gray As: calculated and measured properties

### Highest zone-center phonon (calculated without LO-TO splitting)
| source | value | notes |
|---|---|---|
| rev-vdW-DF2 | 238.4 cm⁻¹ | calculated |
| DFT (PBEsol) | 229.4 cm⁻¹ | calculated |
| vdW-DF3-opt2 | 242.2 cm⁻¹ | calculated |
| r2SCAN+rVV10 | 261 cm⁻¹ | calculated |
| SevenNet-l3i5+D3(BJ) (machine-learned potential) | 235.1 cm⁻¹ | calculated |
| DFT-LDA | 236.4 cm⁻¹ | calculated |
| r2SCAN+D3(BJ) | 260.5 cm⁻¹ | calculated |
| DFT (PBE) | 243.5 cm⁻¹ | calculated |
| PBE+D4 | 237.9 cm⁻¹ | calculated |
| PET-OMat-S+D3(BJ) (machine-learned potential) | 249.3 cm⁻¹ | calculated |
| HSE06+D3(BJ) | 265.1 cm⁻¹ | calculated |
| rVV10 | 244.3 cm⁻¹ | calculated |
| PBEsol+D3(BJ) | 228.5 cm⁻¹ | calculated |
| PET-OMAD-S (machine-learned potential) | 231.7 cm⁻¹ | calculated |
| experiment | 256 cm⁻¹ | at room temperature, by Raman spectroscopy, on a single crystal |
| experiment | 257 cm⁻¹ | A1g mode, crystalline As, Raman spectroscopy |
| experiment | 255.7 cm⁻¹ | single crystal, Raman scattering at room temperature |